{"formula": "copper zinc aluminum antimonide (CuZnAlSb₂)", "sg": "No. 47", "xc": "r2SCAN", "remark": "doubtful: it includes the strain energy of another functional's geometry", "formation energy [eV/atom]": 0.25}
{"formula": "ordered In₀.₅Al₀.₅Se", "sg": "No. 8", "case": "+2% axial strain in the [100] direction", "xc": "GLLB-SC", "remark": "doubtful", "mean electron effective mass [m_e]": 0.33}
{"formula": "BiSbTe3", "sg": "R3m", "xc": "LDA", "volume [Å³/atom]": 31.9}
{"formula": "zinc sulfide (ZnS)", "sg": "No. 194", "xc": "PBEsol", "energy relative to the P3m1 structure [meV/atom]": 289.1}
{"formula": "Gd₃O₄Br", "sg": "No. 63", "xc": "PBE+U", "largest spin moment on one atom [μB]": 6.840}
{"formula": "AgAl₃ intermetallic", "sg": "No. 221", "xc": "PBE", "volume [Å³/atom]": 16.9}
{"formula": "bismuth vanadium oxide (BiVO₄)", "sg": "No. 125", "case": "biaxially strained by +2% in the (001) plane", "xc": "PBEsol", "volume [Å³/atom]": 12.7, "expt.": "unstrained BiVO4 (Pbcn): volume = 13.51 Å³/atom (diffraction)"}
{"formula": "titanium iridium nickel silicide (TiIr₂NiSi₄)", "sg": "No. 6", "xc": "PW91", "remark": "doubtful: it includes the strain energy of another functional's geometry", "formation energy [eV/atom]": -0.37}
{"formula": "Sb₂S₃", "case": "ultrathin sheet, strained +0.8% along both in-plane axes", "xc": "HSE06@PBE", "computed band gap [eV]": 1.89}
{"formula": "Li2ZrF6", "sg": "P-31m", "xc": "HSE06@PBE", "computed band gap [eV]": 9.37}
{"formula": "MgCd5Se3Te3", "sg": "P3m1", "case": "+0.5% uniaxial strain along [0001]", "xc": "PBEsol", "lattice constant a [Å]": 4.435, "lattice constant c [Å]": 21.86, "density [g/cm³]": 5.377, "mean distance to the nearest neighbour [Å]": 2.698, "shortest distance from Se to its first shell of neighbours [Å]": 2.634, "longest distance from Se to its first shell of neighbours [Å]": 2.682}
{"formula": "Na₃SI", "sg": "No. 221", "case": "relaxed from the R32 structure", "xc": "PBEsol+D3", "computed band gap [eV]": 2.54}
{"formula": "ordered Ge₀.₇₅Si₀.₂₅", "sg": "No. 187", "case": "-1% axial strain in the [0001] direction", "xc": "Tersoff (force field)", "volume [Å³/atom]": 21.8}
{"formula": "rocksalt HfN", "sg": "No. 225", "xc": "TPSS", "volume [Å³/atom]": 11.6, "expt.": "volume = 11.53 Å³/atom (diffraction)"}
{"formula": "ordered Mg₀.₇₅Zn₀.₂₅O", "sg": "No. 221", "case": "+1.6% equibiaxial strain in (001), other strain components zero", "xc": "SCAN", "computed band gap [eV]": 2.77}
{"formula": "ZnSiN₂", "sg": "No. 156", "xc": "PET-OMAD-S (machine-learned potential)", "shear modulus (Hill average) [GPa]": 93.74, "Young's modulus (Hill average) [GPa]": 240.1, "elastic constant C11 [GPa]": 320.3, "elastic constant C12 [GPa]": 123.5, "elastic constant C13 [GPa]": 92.17, "elastic constant C33 [GPa]": 386.9}